We ran PBEsol on Cs2TeO4 (space group I4/mmm) and found that its single-crystal elastic constant C33 is 34.70 GPa, its single-crystal elastic constant C44 is 15.94 GPa, its Poisson's ratio from the Hill-averaged bulk and shear moduli is 0.209, its longitudinal acoustic velocity (polycrystalline average) is 3.689 km s⁻¹, its transverse acoustic velocity v_T in polycrystalline form is 2.236 km s⁻¹ and its θ_D from elastic constants is 280.7 K. We ran PBEsol on TiAsH (space group F-43m) and found that its lowest optical phonon frequency at Γ (imaginary shown as negative) is -457.1 cm⁻¹. When Ga3InP4 (space group P3m1) is calculated with TM, the volume is 21.3 Å³ per atom. We ran vdW-DF on GaPOS3 (space group P1) (under uniaxial strain of -1.2% in the [001] direction) and found that its ΔE vs. the undeformed cell is 0.254 meV atom⁻¹ and its σ_uniaxial (tensile > 0) is -0.294 GPa. We ran HISS on Si2CSn (space group Fmm2) ((010)-plane biaxial strain: +3%) and found that its calculated direct band gap is 0.539 eV, its ΔE vs. the undeformed cell is 25.26 meV atom⁻¹ and its mean biaxial stress (tension positive) is 7.011 GPa. When NbRu4Mo (space group P-6m2) (on the lattice of NbW4Mo) is calculated with HSE06, the calculated bandgap energy is 0.00 eV. When Al2NiPtIr2 (space group P4mm) is calculated with BEEF-vdW, the single-crystal elastic constant C33 is 270.8 GPa, the single-crystal elastic constant C44 is 121.5 GPa, the Poisson's ratio from the Hill-averaged bulk and shear moduli is 0.311, the longitudinal acoustic velocity (polycrystalline average) is 4.870 km s⁻¹, the transverse acoustic velocity v_T in polycrystalline form is 2.548 km s⁻¹ and the θ_D from elastic constants is 354.2 K. When GeHfO3 (space group P21/m) is calculated with LDA, the calculated bandgap energy is 2.44 eV. We ran HSE06 on HfSr2O4 (space group Pbam) ((001)-plane biaxial strain: +3%) and found that its calculated bandgap energy is 4.99 eV. We ran r2SCAN on Au6Sb3Te2Se (space group Cm) and found that its formation energy from the elements is -0.02 eV per atom. We ran HSE06 on beta-cristobalite silica (space group I-42d) and found that its calculated bandgap energy is 7.59 eV. In experiments on SiO2 (phase not stated), the band gap is 9.0 eV (indirect). When Cu2In2STeSe2 (space group C2) is calculated with SCAN (remark: doubtful: it includes the strain energy of another functional's geometry), the formation energy from the elements is -0.47 eV per atom. When AsOF (space group P-1) is calculated with rVV10, the volume is 15.5 Å³ per atom. We ran PET-OMat-S (machine-learned potential) on Hf2RuPd (space group Fm-3m) and found that its volume is 17.7 Å³ per atom. We ran r2SCAN on Co2ZrSc (space group Cmmm) and found that its calculated bandgap energy is 0.00 eV. When Hf3Si5 (space group P-62m) is calculated with LAK, the formation energy from the elements is -0.33 eV per atom. We ran HSE06 on Ba2AlTaO6 (barium aluminum tantalate) (space group Fm-3m) (at p = 4 GPa) and found that its calculated bandgap energy is 5.21 eV. When Au3NiMg2 (space group R-3m) is calculated with EAM (force field) (remark: without LO-TO splitting), the highest optical phonon frequency at Γ is 257 cm⁻¹. We ran PBEsol on Au2BaP4 (space group I4/mmm) and found that its K_0 is 86 GPa. We ran PBEsol on LaLi2AgP2 (space group P-3m1) (under uniaxial strain of +3% in the [0001] direction) and found that its ΔE vs. the undeformed cell is 5.740 meV atom⁻¹ and its σ_uniaxial (tensile > 0) is 3.482 GPa. When cubic perovskite NbBaO3 (space group Pm-3m) is calculated with LDA, the volume is 13.5 Å³ per atom. In the lab, it shows a volume of 13.18 Å³/atom (diffraction). When ReMo2S4SeTe (space group Cm) is calculated with r2SCAN+D3(BJ), the Mo–neighbour distance averaged over the 6 closest atoms is 2.470 Å and the Re–neighbour distance averaged over the 6 closest atoms is 2.476 Å. When V2WTaS8 (space group Pmm2) is calculated with TM, the magnetic moment per atom is 0.15 μB/atom. When Sn3CdSSe3 (space group R3m) is calculated with HSE06 (remark: doubtful: the cells may differ in a second way, such as a distortion that only some of them made, so their differences needn't come from the stated change), the calculated direct band gap is 0.349 eV.